Task: estimate the PBEsol result for Ti4MoWNi2 in P4/mmm, no. 123 (remark: without LO-TO splitting).
Answer: highest Γ-point phonon frequency 310 cm-1

Q: What does MACE-MPA-0 (machine-learned potential) give for HfTiTa2Si4 in Pmmm, no. 47 (remark: without LO-TO splitting)?
A: The highest Γ-point phonon frequency is 379 cm-1.

Task: estimate the PET-MAD-S 1.6 (machine-learned potential) result for LiMoPO in Pmma, no. 51.
Answer: cell volume per atom 14.2 Å^3/atom

Task: estimate the BEEF-vdW result for CoGa2O6 in Pnnm, no. 58 (ferromagnetic (001) sheets with alternating magnetization).
Answer: total magnetic moment per atom 0.00 Bohr magnetons per atom

Q: What does HSE06+D3(BJ) give for C6H4BrNO in P2_1, no. 4 (remark: doubtful: it includes the strain energy of another functional's geometry)?
A: The ΔH_f is 0.06 eV/atom.

Task: estimate the LAK result for α-Sr2VO4 ((001) in-plane biaxial strain of +1.5%).
Answer: density of states within about 0.2 eV of the Fermi energy 0.369 states/eV per atom, spin polarisation near the Fermi level 99.94 % and largest local spin magnetic moment μ_spin 1.008 μ_B

In experiments on unstrained MgAl2O4 (Fd-3m), the volume is 9.87 Å³/atom (diffraction).
Q: What does HSE06 give for magnesium aluminate (MgAl2O4) in R3m, no. 160 (uniaxial strain ∥ [11-20]: -3.6%)?
A: The cell volume per atom is 9.2 Å^3/atom.

Task: estimate the HSE06 result for TaNbPt in Fmmm, no. 69 (with the lattice vectors of TaNbNi).
Answer: density of states within about 0.2 eV of the Fermi energy 0.595 states/eV per atom

Task: estimate the PBEsol result for Ca3Al2In4 in C2/m.
Answer: density of states within about 0.2 eV of the Fermi energy 0.456 states/eV per atom

Task: estimate the r2SCAN result for Ta4Pd in Fmmm, no. 69.
Answer: cell volume per atom 17.4 Å^3/atom

Q: What does HSE06 give for Cd2Sn2HgTe5 in P-1, no. 2 (P-1 site ordering, fraction of unlike pairs = 44%) (remark: doubtful: it includes the strain energy of another functional's geometry)?
A: The energy relative to the C2/m ordering is -1.208 meV/atom.

As measured, As2O3 (P21/c) has a volume of 15.30 Å³/atom (diffraction).
Q: What does r²SCAN+rVV10 give for As2O3 in R3m?
A: The cell volume per atom is 17.8 Å^3/atom.

Q: What does vdW-DF-cx give for cubic aluminum nitride in F-43m, no. 216?
A: The electron band mass is 0.37 mₑ.

Q: What does vdW-DF3-opt2 give for vanadium monosulfide (VS) in I4_1md, no. 109 (with the lattice vectors of NbS)?
A: The density of states within about 0.2 eV of the Fermi energy is 1.142 states/eV per atom and the mean Fermi speed is 2.138 10⁵ m/s.

Q: What does HSE06 give for PtZn7 in Fm-3m, no. 225 (remark: doubtful: it includes the strain energy of another functional's geometry)?
A: The ΔH_f is -0.19 eV/atom.

Q: What does r2SCAN give for SnSi5 in C222, no. 21?
A: The electron band mass is 0.30 mₑ.

Q: What does r2SCAN give for MgCuGaTe3 in Cm, no. 8?
A: The θ_D^el is 216.1 K.

Q: What does HSE06 give for CuInSbO4 in Imma, no. 74?
A: The density of states within about 0.4 eV of the Fermi energy is 0.121 states/eV per atom.

In experiments on unstrained GaAs (F-43m), the volume is 22.59 Å³/atom (diffraction).
Task: estimate the LDA result for SC16 gallium arsenide ((001) in-plane biaxial strain of +2.4%).
Answer: cell volume per atom 21.0 Å^3/atom

Q: What does PBEsol+D3(BJ) give for Hg2ZnSeTe2 in P3m1, no. 156 (6 GPa)?
A: The R at 589 nm is 35.28 %, the 589 nm refractive index is 3.583, the 193 nm refractive index is 1.504 and the k at 193 nm is 2.325.

Q: What does PET-MAD-S 1.6 (machine-learned potential) give for Pb2Hg2SeTe3 in Pmm2, no. 25?
A: The cell volume per atom is 30.5 Å^3/atom.

As measured, SiC (3C, F-43m) has a smallest direct gap of 6.0 eV (298 K).
Task: estimate the revTPSS result for 21R-SiC in R3m.
Answer: computed E_g (direct) 2.791 eV

In the lab, C10H4Br4N2 (Cc) at ambient pressure shows a volume of 15.21 Å³/atom (110 K, diffraction).
Task: estimate the rVV10 result for C10H4Br4N2 in Cc, no. 9 (2 GPa).
Answer: cell volume per atom 13.4 Å^3/atom

Task: estimate the SevenNet-l3i5 (machine-learned potential) result for Sc6Cu2ZnAg3 in I4mm, no. 107.
Answer: wavenumber of the lowest-lying optical phonon at the Brillouin zone centre (negative if imaginary) 21.47 cm-1

Q: What does LAK give for ordered InP0.2As0.8 in Imm2, no. 44?
A: The hole effective mass (harmonic mean over directions) is 0.132 mₑ.

Task: estimate the PBEsol result for potassium lutetium sulfide (KLuS2) in P6_3/mmc, no. 194.
Answer: mass density 4.824 g/cm^3, mean distance to the closest neighbouring atom 2.794 angstrom, lattice constant a 3.903 angstrom, lattice constant c 14.52 angstrom and mean bond length between the Lu site and its 6 nearest neighbours 2.681 angstrom

Q: What does rev-vdW-DF2 give for MoTiSnS6 in P3m1, no. 156?
A: The cell volume per atom is 19.7 Å^3/atom.

Task: estimate the PET-OMat-S (machine-learned potential) result for TaNi2Al2Ge in I4/mmm, no. 139.
Answer: ΔH_f -0.38 eV/atom

Task: estimate the MS-PBEl result for AsP3 in R3m, no. 160 ((0001) in-plane biaxial strain of -2.25%).
Answer: photon energy at which the absorption coefficient reaches 10 μm⁻¹ 2.534 eV, R at 589 nm 32.11 %, 589 nm refractive index 3.590, k at 589 nm 0.289, 193 nm refractive index 1.932 and k at 193 nm 2.204

As measured, CuAl (C2/m) has a volume of 14.03 Å³/atom (diffraction).
Task: estimate the r2SCAN result for CuAl in Cmcm, no. 63.
Answer: cell volume per atom 13.3 Å^3/atom

Q: What does BEEF-vdW give for Pt5Si3 in Pbam, no. 55?
A: The cell volume per atom is 15.6 Å^3/atom.

Q: What does PBEsol give for SrGeP2O8 in C2/m, no. 12?
A: The photon energy at which the absorption coefficient reaches 10 μm⁻¹ is 5.483 eV, the R at 589 nm is 8.054 %, the 589 nm refractive index is 1.792, the k at 589 nm is 0.000, the 193 nm refractive index is 2.000 and the k at 193 nm is 0.370.